Simulation summary

* Sn2STe (Pm), keeping the Ge2STe lattice: PBE electronic DOS in a window of about ±0.2 eV centered on the Fermi energy 0.139 states/eV per atom
* CdPbO2 (P4/nmm): r²SCAN+rVV10 (remark: doubtful: two programs disagree under rev-vdW-DF2) c-axis length 7.910 Å
* Cs2AuInBr6 (Fm-3m): PBE (remark: without LO-TO splitting) highest phonon wavenumber at q = 0 (without LO–TO splitting) 141 1/cm
* vacancy-ordered double perovskite cesium hexachlorostannate(IV) (Fm-3m), (001) in-plane biaxial strain of -2%: PBE+D3(BJ) calculated direct band gap 2.554 eV; vs lab value: unstrained Cs2SnCl6 (vacancy-ordered double perovskite, Fm-3m): band gap = 3.9 eV
* NaAgClBr (R3m), (0001) in-plane biaxial strain of +2%: MACE-MPA-0 (machine-learned potential) (remark: without LO-TO splitting) highest phonon wavenumber at q = 0 (without LO–TO splitting) 146 1/cm
* ScTlAs2 (P3m1), at a pressure of 4 GPa: PET-OMat-S (machine-learned potential) volume per atom 25.2 Å³ per atom
* cubic potassium hexabromorhenate(IV), (001) in-plane biaxial strain of +2.4%: r2SCAN (remark: not the ground state) D_calc 4.237 g cm⁻³, mean distance to the closest neighbouring atom 2.782 Å, min. Br–1NN distance 2.514 Å, longest Br–neighbour distance in the first coordination sphere 2.527 Å, perpendicular strain ε⊥ along the (001) normal -2.613 %; vs lab value: unstrained K2ReBr6 (J1_1 type, Fm-3m): density = 4.4 g/cm³ (X-ray density)
* KNaPt4Se3S3 (Cm), +0.8% biaxial strain in the (001) plane: PBE length of lattice vector a 12.81 Å, b-axis length 7.381 Å, c-axis length 7.569 Å, D_calc 6.673 g cm⁻³, mean distance to the closest neighbouring atom 2.519 Å, min. Na–1NN distance 3.050 Å
* bismuth diselenide (P6_3/mmc): GFN1-xTB (tight binding) relative energy E_rel (reference: C2/m structure) 264.2 meV per atom
* cubic lanthanum aluminum oxide (Pm-3m): LDA formation enthalpy -3.66 eV atom⁻¹; vs lab value: LaAlO3 (perovskite, R-3c): formation enthalpy = -1801.6 kJ/mol (298 K)
* ZrSnS4, sheet, biaxial in-plane strain ε = -0.5%: LDA conduction band minimum below the vacuum level 6.48 eV
* BaCo2SbAsO8 (R3), keeping the BaCo2AsPO8 lattice: r2SCAN largest on-site spin moment 2.652 μ_B
* In2GaAlN4 (Pm), +2% strain along the [010] axis, no transverse cell relaxation: LDA harmonic mean of the directional hole effective masses 0.340 mₑ, energy relative to the unstrained structure 4.031 meV per atom, longitudinal stress in uniaxial tension (+) or compression (−) 4.885 GPa
* scandium orthoniobate (P-4m2): PBE volume per atom 10.8 Å³ per atom
* ruthenium(VIII) oxide (C2/c), +1.6% strain along the [001] axis, no transverse cell relaxation: r²SCAN+D3(BJ) CBM effective mass 2.44 mₑ
* Sc2InGaO6 (R3): PBE CBM effective mass 0.38 mₑ
* SnSi2CGe2 (Imm2): PBEsol volume per atom 19.0 Å³ per atom
* InAlPSb (P-4m2): SevenNet-l3i5 (machine-learned potential) lowest zone-centre optic mode frequency (negative when imaginary) 50.89 1/cm
* Mg3PbF8 (Pm-3m): LDA (VWN) harmonic mean of the directional hole effective masses 2.113 mₑ
* silver tantalate (R-3c): PBEsol length of lattice vector a 5.478 Å, c-axis length 13.82 Å, D_calc 9.344 g cm⁻³, mean distance to the closest neighbouring atom 2.066 Å, min. Ta–1NN distance 1.992 Å, longest Ta–neighbour distance in the first coordination sphere 1.992 Å; vs lab value: AgTaO3 (perovskite type): density = 9.244 g/cm³ (X-ray cell volume)
* Si3C2Ge (I-4m2), -3% biaxial strain in the (001) plane: LDA volume per atom 12.5 Å³ per atom
* Sc3InN4 (C2/m), (001) in-plane biaxial strain of +0.75%: PBE static relative permittivity 53.1
* HfWZr2Si4 (Pm): PBE volume per atom 16.6 Å³ per atom
* Rb2Cu2Ti2PN3 (Fmm2): SevenNet-0+D3(BJ) (machine-learned potential) volume per atom 18.7 Å³ per atom
* Y2NBr3 (Ibam), at a pressure of 3 GPa: PBEsol CBM effective mass 0.96 mₑ
* LaRu2P2 (I4/mmm), -1.2% biaxial strain in the (110) plane: r2SCAN perpendicular strain ε⊥ along the (110) normal 0.504 %
* TaTi3O8 (C222): PBE volume per atom 12.1 Å³ per atom
* ScAl5N6 (R3), +2% biaxial strain in the (11-20) plane: LDA harmonic mean of the directional hole effective masses 2.056 mₑ, energy relative to the unstrained structure 8.132 meV per atom, direction-averaged in-plane stress σip (positive for tension) 6.122 GPa
* Ga2SeS (P63mc), +1% uniaxial strain along [1-100]: mBJ CBM effective mass 0.54 mₑ
* 2H-carborundum (P6_3mc): PBEsol (remark: without LO-TO splitting) highest phonon wavenumber at q = 0 (without LO–TO splitting) 826 1/cm; vs lab value: SiC (3C (zinc blende), F-43m): highest zone-centre phonon = 797.5 cm⁻¹ (292 K, FTIR reflectance)
* SrTl (Pm-3m): PBE (remark: without LO-TO splitting) highest phonon wavenumber at q = 0 (without LO–TO splitting) 86 1/cm
* HfSi3O8 (Immm): r²SCAN+rVV10 calculated direct band gap 4.255 eV